Calculated properties

PBE+U gives FeScSr₃O₆ (space group R-3c) a lattice constant a of 9.833 Å and a lattice constant c of 11.08 Å.
PET-OMat-S (machine-learned potential) predicts that Mn2SeTe (space group Cm) (-2% biaxial strain in the (010) plane) has a volume of 28.3 Å³ per atom.
r2SCAN predicts that Al₃CuPd₃Pt (space group P4mm) ((100) biaxial strain, ε∥ = -3.6%, ε⊥ = 0) (remark: doubtful) has an energy relative to the unstrained cell of 45.56 meV/atom.
PBE+D3(BJ) gives MoWNb₂Se₈ (space group Pmm2) (uniaxial strain ε = -2.25% along [001]) (remark: doubtful: the average over energy may be far from the value at the Fermi level itself, and can even change the other way) a density of states within about 0.4 eV of the Fermi level of 0.481 states/eV per atom.
PBE predicts that MnCd₃S₄ (space group Pmm2) has a net moment of 0.00 μB per atom.
r2SCAN predicts that SnZrMg₄O₈ (space group P2/m) ((001) in-plane biaxial strain of +1.5%) has a volume of 11.5 Å³ per atom.
PBEsol predicts that Li₂HOCl (space group Pnma) ((001) biaxial strain, ε∥ = +2.4%, ε⊥ = 0) has a mean distance to the nearest neighbour of 1.635 Å, a shortest distance from Li to its first shell of neighbours of 1.943 Å and a longest distance from Li to its first shell of neighbours of 1.950 Å.
PBEsol predicts that ScZr₃ (space group Pm-3m) (+2.25% [110]/[001] shear strain) (remark: doubtful: it includes the strain energy of another functional's geometry) has an energy relative to the unstrained cell of 1.559 meV/atom.
PBE predicts that wurtzite cadmium sulfide has an elastic constant C13 of 37.84 GPa, an elastic constant C33 of 86.01 GPa, an elastic constant C44 of 14.88 GPa, a Poisson's ratio (Hill average) of 0.356, a longitudinal speed of sound in a polycrystal of 4.091 km/s and a transverse speed of sound in a polycrystal of 1.936 km/s. In experiments on CdS (P63mc), the C13 is 51 GPa, the C33 is 93.8 GPa (wurtzite, 300 K), the C44 is 14.89 GPa (hexagonal (6mm), single crystal), the Poisson's ratio is 0.38, the longitudinal speed of sound is 4.24 km/s (wurtzite) and the transverse speed of sound is 1800 m/s (hexagonal, class 6mm, piezoelectrically stiffened shear mode v4D).
PBE+D3(BJ) predicts that indium monotelluride (InTe) (space group P6₃/mmc) (fixed InSe cell) (remark: without LO-TO splitting) has a top optical phonon of 238 cm⁻¹.
PBE+D3(BJ) gives γ-indium monoselenide (uniaxial ε_[0001] = +3%, ε⊥ = 0) a lowest optical phonon at the zone centre (negative if imaginary) of 37.63 cm⁻¹.
EAM (force field) gives Ni₃CuFe₈ (space group P-3m1) (under 4 GPa pressure) a volume of 11.2 Å³ per atom.